Tc4YGe2 (No. 136); r2SCAN meta-GGA; cell volume per atom 16.3 A^3/atom
Sc2NiRu (Fm-3m), neutral Ni vacancy, Ni-rich; r2SCAN meta-GGA; formation energy 1.51 eV
GaSn2Br5 (Cmcm), neutral Sn vacancy, Sn-rich; r2SCAN meta-GGA; formation energy 1.88 eV
Ir2Ru (No. 194); r2SCAN meta-GGA; magnetic moment 0.00 μB/atom
LaCoO3 (R-3c), no spin; r2SCAN meta-GGA; formation energy per atom -2.54 eV per atom; vs measured: LaCoO3 (R-3c): formation enthalpy -1232 kJ/mol (powder, 298.15 K, acid solution calorimetry)
Sr3GdB3O9 (No. 148); HSE06 hybrid DFT; cell volume per atom 13.4 A^3/atom
Co16Si7BP8 (No. 1); r2SCAN meta-GGA; cell volume per atom 11.1 A^3/atom
PdBa4Se3 (No. 187), elements: metals; r2SCAN+rVV10 (remark: another defect is cheaper); lowest antisite pair formation energy 1.97 eV
BeZnS2 (No. 122); r2SCAN+rVV10; cell volume per atom 16.6 A^3/atom
CsHf2Ti4GaSi9Te2 (Pmm2); r2SCAN+rVV10; crystallographic density Dx 6.16 g/cm³; decomposition energy ΔEd (compound minus competing phases) 75 meV atom⁻¹; energy of cohesion 5.14 eV per atom; electronic density of states at the Fermi level N(EF) 0.21 per eV per atom
PdMo (No. 129), without spin polarization; r2SCAN meta-GGA; crystallographic density Dx 11.10 g/cm³; energy of cohesion 4.88 eV per atom; electronic density of states at the Fermi level N(EF) 0.659 per eV per atom
V11SrAs8O35 (No. 75); r2SCAN+U; bulk modulus 32 GPa
Sc2Hf7N10 (C2/m); r2SCAN meta-GGA; formation energy per atom -1.96 eV per atom
V4Ba7O17 (No. 166), (11-26) slab; r2SCAN meta-GGA (remark: perhaps lowered by a distortion); surface formation energy 0.53 J m⁻²
ScGd2Rb3O6 (No. 12); r2SCAN+rVV10; crystallographic density Dx 6.00 g/cm³; decomposition energy ΔEd (compound minus competing phases) 17 meV atom⁻¹; energy of cohesion 5.64 eV per atom
Os2WNb5 (No. 166), (11-23) slab; r2SCAN meta-GGA; electron work function 4.01 eV
Ga2Ru5Hf2 (No. 63), (191) slab; r2SCAN meta-GGA (remark: on (191), next to Hf and Ru); r2SCAN E_act for surface dissociation of N2 (gas-phase initial state) 0.17 eV; energy barrier for N2 dissociation from the molecularly adsorbed state (r²SCAN) 1.70 eV; r²SCAN transition state energy for dissociative chemisorption of N2 0.17 eV; dissociative chemisorption energy of N2 with fragments on neighbouring sites at the r²SCAN level -1.32 eV
ScTi2Ir3 (C2/m); DFT (PBEsol); formation energy per atom -0.86 eV per atom
Nb2LiNaTe4 (No. 12), (11-2) slab; r2SCAN+rVV10; surface formation energy 0.55 J m⁻²
GaTi2O (No. 194); r2SCAN meta-GGA; crystallographic density Dx 5.92 g/cm³; decomposition energy ΔEd (compound minus competing phases) 106 meV atom⁻¹; energy of cohesion 5.35 eV per atom; electronic density of states at the Fermi level N(EF) 0.61 per eV per atom
Ni17Y2 (No. 194), H interstitial defect; r2SCAN meta-GGA; binding energy of a single interstitial H atom 0.28 eV; excess volume of the cell with one added H atom over the pristine cell 1.6 Å3; change in total magnetic moment of the cell on adding one H atom -0.48 μ_B; net moment loss −ΔM on addition of one H atom 0.48 μ_B
rhombohedral AlBiO3, neutral Bi-site vacancy, under bismuth-rich conditions; r2SCAN meta-GGA; formation energy 6.54 eV
BiBaO2Cl (No. 63); r2SCAN meta-GGA; formation energy per atom -2.24 eV per atom
Al2CuLi (No. 216), (331) slab; DFT (PBEsol); surface formation energy 0.87 J m⁻²